DFT results

| crystal | symmetry | system | experiment | theory | result |
|---|---|---|---|---|---|
| TlBiS$_2$ | R-3m | - | - | PET-OMat-S (machine-learned potential) | frequency of the lowest Γ-point optical mode (negative values denote imaginary frequencies) 37.23 cm⁻¹ |
| hexagonal MgB$_2$ | - | +1.5% uniaxial strain along [1-100] | - | r2SCAN | frequency of the lowest Γ-point optical mode (negative values denote imaginary frequencies) 333.9 cm⁻¹ |
| YNbO$_4$ | Cmmm | - | YNbO4 (C2/c): volume 12.36 Å³/atom (diffraction) | r2SCAN | V/N 13 Å³/atom |
| La2Au4AgAl | R-3m | - | - | PW91 | V/N 22 Å³/atom |